BaCaHf₂O₆ (I4mm, no. 107) | optB88-vdW | calculated energy gap 3.83 eV
ordered HfS₀.₅Se₁.₅ (P3m1, no. 156) | PBE+D3(BJ) | ΔH_f -1.43 eV per atom
GeYGa₃Te₇ (P3m1, no. 156) | PET-OMAD-S (machine-learned potential) (remark: doubtful: it includes the strain energy of another functional's geometry) | ΔH_f -0.39 eV per atom
4H-silicon carbide (P6₃mc, no. 186), +1.5% biaxial strain in the (0001) plane, other dimensions held | DFT-LDA | energy difference ΔE with respect to the unstrained lattice 7.866 meV per atom | average in-plane stress (σ_xx + σ_yy)/2 (tensile > 0) 8.926 GPa
AuPS₄ (I-4, no. 82) | DFT (PBE) | volume per atom 24.0 Å³/atom; vs expt.: AuPS4 (P-1): volume = 26.50 Å³/atom (diffraction)
MgCdSe2 (R3m) | HSE06@PBE | calculated energy gap 2.05 eV
InAlP2 (R3m), +2% biaxial strain in the (0001) plane | HSE03 | calculated E_g (direct) 1.754 eV; vs expt.: Al0.5In0.5P (alloy, F-43m): smallest direct gap = 2.69 eV (film, 5 K)
In₄Ga₃P₃Sb₄ (Cm, no. 8), at 1.5 GPa | DFT (PBEsol) | volume per atom 27.1 Å³/atom
ScInN2 (P4/mmm), +1.5% uniaxial strain along [001] | optB88-vdW | energy difference ΔE with respect to the unstrained lattice 1.738 meV per atom | uniaxial stress σ (positive in tension) 2.987 GPa
strontium zinc oxide (P3m1, no. 156), at 0.5 GPa | DFT (PBE) (remark: doubtful) | hole effective mass (harmonic mean over directions) 5.385 m_0
MnBi₂S₄, two-dimensional (2D) nanosheet | PET-OMat-S (machine-learned potential) (remark: without LO-TO splitting) | ω_max(Γ) 273 cm-1
Ti₂Ru₂AsP (P-6, no. 174) | DFT (PBE) (remark: doubtful: it includes the strain energy of another functional's geometry) | ΔH_f -0.78 eV per atom
β1-K₂ThF₆ | DFT (r2SCAN) | lowest optical-branch frequency at the BZ center (negative for an imaginary mode) 68.11 cm-1 | mean clamped-ion dielectric constant 2.259 | direction-averaged n(0) 1.503 | optical birefringence (extraordinary minus ordinary) 0.036; vs expt.: K2ThF6 (phase not stated): refractive index = 1.463 (at 589 nm, least principal value)
Hf₃NbO₈ (P-4m2, no. 115), at 6 GPa | PW91 (remark: doubtful) | mean density of states in a window of roughly ±0.4 eV centred on E_F 0.261 states/eV per atom
rhombohedral bismuth ferrite, +0.5% uniaxial strain along [11-20] | DFT (PBE) (remark: not the ground state) | length of lattice vector a 5.566 Å | c 13.86 Å | density 8.348 g/cm³ | average nearest-neighbor distance ⟨d_NN⟩ 2.059 Å | d_min(Bi–first shell) 2.354 Å | longest Bi bond length in the first coordination shell 2.484 Å; vs expt.: unstrained BiFeO3 (R3c): density = 8.37 g/cm³; unstrained BiFeO3 (R3c): a = 5.58, c = 13.857 Å (powder X-ray diffraction)
Ga₃AlP₃As (Cm, no. 8), -1.5% biaxial strain in the (001) plane | DFT (PBE) | effective mass of electrons 0.14 m_0
MnOsSn (P6₃/mmc, no. 194) | DFT (PBEsol) (remark: doubtful) | c 5.400 Å
Au₂PdAg (F-43m, no. 216) | PET-OMat-S (machine-learned potential) | ΔH_f -0.08 eV per atom
wurtzite AlAs (P63mc) | PBE+D3(BJ) | calculated energy gap 1.71 eV; vs expt.: AlAs (F-43m): band gap = 2.16 eV (approximate)
KScAu₂Al₂ (Cm, no. 8) | PET-OMat-S (machine-learned potential) | lowest optical-branch frequency at the BZ center (negative for an imaginary mode) 61.67 cm-1
LuGa₂AlO₆ (Cm, no. 8) | SevenNet-l3i5 (machine-learned potential) (remark: without LO-TO splitting) | ω_max(Γ) 768 cm-1
PtCoOSe (R3m) | PET-MAD-S 1.6 (machine-learned potential) | bulk modulus K 173 GPa
Ba₂SrTi₃O₉ (Cmmm, no. 65), -1.2% uniaxial strain along [100] | rigid-ion Morse (force field) | energy difference ΔE with respect to the unstrained lattice 1.397 meV per atom | uniaxial stress σ (positive in tension) -3.004 GPa
Zn5Cu3O8 (Cm), at 1 GPa | rev-vdW-DF2 | volume per atom 11.8 Å³/atom
ordered In₂S₂.₅Se₀.₅ (C2, no. 5), at 2 GPa | DFT (PBE) | longest S bond length in the first coordination shell 2.767 Å | (V − V_0)/V_0 -2.709 %
Sc₃YN (Pm-3m, no. 221) | PET-OMat-S (machine-learned potential) | lowest optical-branch frequency at the BZ center (negative for an imaginary mode) 155.2 cm-1
MgPb (P4/mmm, no. 123), +2.4% biaxial strain in the (001) plane | PBE+D3(BJ) | mean density of states in a window of roughly ±0.2 eV centred on E_F 0.445 states/eV per atom | average electron speed at the Fermi level 12.45 10⁵ m/s | average in-plane stress (σ_xx + σ_yy)/2 (tensile > 0) -0.188 GPa
ordered Zr₀.₂₅Ti₀.₇₅Si (Pmmm, no. 47) | DFT (PBEsol) (remark: doubtful: it includes the strain energy of another functional's geometry) | ΔH_f -0.60 eV per atom
beta-lead dioxide, -2% uniaxial strain along [001] | SevenNet-l3i5 (machine-learned potential) | lowest optical-branch frequency at the BZ center (negative for an imaginary mode) 59.79 cm-1
HfZrTi₂Si₄ (Pm, no. 6) | DFT (PBEsol) (remark: doubtful: the k-mesh, or the interpolation on it, may be too coarse) | mean density of states in a window of roughly ±0.2 eV centred on E_F 0.292 states/eV per atom
Mg3ZnO4 (Cmmm), -1.6% uniaxial strain along [010] | WC | effective mass of electrons 0.30 m_0
Li₂TaNbO₆ (I4mm, no. 107), -0.75% biaxial strain in the (001) plane | BLYP | energy difference ΔE with respect to the unstrained lattice 1.208 meV per atom | average in-plane stress (σ_xx + σ_yy)/2 (tensile > 0) -1.754 GPa